Within r²SCAN, monoclinic AuMnS2 in No. 13 (remark: doubtful: it relaxed to a cell whose proportions differ from the given one's by over 8%) is found to have a DOS within ~0.2 eV of EF of 0.336 states/eV per atom, a spin polarisation in the vicinity of the Fermi level of 99.72 % and a maximum local spin moment of 3.942 μ_B. rhombohedral Ti2V2C3 in No. 160 (biaxial ε∥ = +1%, (0001) plane) was studied in WC, where its DOS within ~0.2 eV of EF equals 0.513 states/eV per atom. Within vdW-DF-C09, monoclinic ordered HgSnTe0.5S0.5Se in No. 8 is found to have a DOS within ~0.2 eV of EF of 0.192 states/eV per atom. orthorhombic NbCuAl in No. 74 (in the unit cell of ZrCuAl) was studied in r²SCAN (remark: doubtful: two programs disagree under PBEsol), where its DOS within ~0.2 eV of EF equals 0.557 states/eV per atom. Within v2-sregTM, tetragonal LiBa2PtO6 in No. 123 is found to have a DOS within ~0.2 eV of EF of 1.026 states/eV per atom. Heusler LuNi2Sn was studied in N12, where its DOS within ~0.2 eV of EF equals 0.617 states/eV per atom, its mean Fermi velocity ⟨vF⟩ equals 4.007 10⁵ m/s, its isotropic shear modulus μ (Hill approximation) equals 45.59 GPa, its polycrystalline Young's modulus (Hill) equals 122.0 GPa, its elastic constant C11 equals 187.4 GPa and its elastic constant C12 equals 94.48 GPa. tetragonal Zr4CrMn3 in No. 123 (in the unit cell of Mo4CrMn3) was studied in PBEsol, where its DOS within ~0.2 eV of EF equals 1.103 states/eV per atom. Within rMS-RPBEl, tetragonal HfCrN in No. 129 (+1% axial strain in the [001] direction) is found to have a DOS within ~0.2 eV of EF of 0.488 states/eV per atom, an E_strained − E_unstrained of 1.022 meV atom⁻¹ and a longitudinal stress in uniaxial tension (+) or compression (−) of 3.377 GPa. orthorhombic GeSiC in No. 46 (at 6 GPa) was studied in SOGGA, where its DOS within ~0.2 eV of EF equals 0.335 states/eV per atom. monoclinic Sc4AsTe4 in No. 12 was studied in HSE06, where its DOS within ~0.2 eV of EF equals 0.264 states/eV per atom. Within MS2, orthorhombic Ni3Cu2Ga in No. 65 (+3% axial strain in the [001] direction) is found to have a DOS within ~0.2 eV of EF of 0.582 states/eV per atom. Y2TaNb3Ge4 in C222 was studied in PBEsol, where its DOS within ~0.2 eV of EF equals 0.319 states/eV per atom. monoclinic ScBN2 in No. 11 was studied in SOGGA, where its DOS within ~0.2 eV of EF equals 0.355 states/eV per atom. As measured, unstrained Co2B (I4/mcm) has an ordered moment of 0.764 μB (for Co, saturation magnetization). Co2B in I4/mcm (+2.4% biaxial strain in the (001) plane) was studied in LDA, where its DOS within ~0.2 eV of EF equals 1.235 states/eV per atom, its spin polarisation in the vicinity of the Fermi level equals -47.63 %, its maximum local spin moment equals 0.787 μ_B, its magneto-crystalline anisotropy energy per atom (positive values indicate an easy axis) equals -0.057 meV atom⁻¹, its magnetocrystalline anisotropy energy density (positive for an easy axis) equals -1.100 MJ/m³ and its orbital moment m_orb of the most strongly magnetic element equals 0.027 μ_B. Within TM, UCoGa5 in P4/mmm is found to have a DOS within ~0.2 eV of EF of 0.527 states/eV per atom. monoclinic CoRuP2 in No. 11 (+1% strain along [010], no Poisson relaxation) was studied in PBEsol, where its DOS within ~0.2 eV of EF equals 0.368 states/eV per atom. Within LDA (VWN), orthorhombic VCu3 in No. 59 is found to have a DOS within ~0.2 eV of EF of 0.553 states/eV per atom. Within PBEsol, tetragonal ordered BaAg2In1.5Ga0.5 in No. 115 (+0.5% axial strain in the [110] direction) is found to have a DOS within ~0.2 eV of EF of 0.676 states/eV per atom, an E_strained − E_unstrained of 0.021 meV atom⁻¹ and a longitudinal stress in uniaxial tension (+) or compression (−) of 0.107 GPa. Within r²SCAN, monoclinic La4GeAsTe2 in No. 10 is found to have a DOS within ~0.2 eV of EF of 0.327 states/eV per atom. Within r²SCAN, tetragonal MnRu2PtNi4 in No. 123 is found to have a DOS within ~0.2 eV of EF of 0.929 states/eV per atom, a spin polarisation in the vicinity of the Fermi level of -26.15 % and a maximum local spin moment of 3.666 μ_B. Within WC, monoclinic Pt3IrGe4 in No. 12 is found to have a DOS within ~0.2 eV of EF of 0.336 states/eV per atom. Within r2SCAN+D3(BJ), tetragonal Y2Pd3ZnSi4 in No. 115 (biaxial ε∥ = +1%, (001) plane) is found to have a DOS within ~0.2 eV of EF of 0.273 states/eV per atom, an E_strained − E_unstrained of 1.082 meV atom⁻¹ and an average of the two in-plane principal stresses (tension taken as positive) of 1.143 GPa. Within PBEsol+SOC, rhombohedral LuNi4Ga2Al in No. 166 is found to have a DOS within ~0.2 eV of EF of 0.503 states/eV per atom. Within r²SCAN, hexagonal ordered In2Ga0.5Al0.5Pd in No. 187 is found to have a DOS within ~0.2 eV of EF of 0.380 states/eV per atom.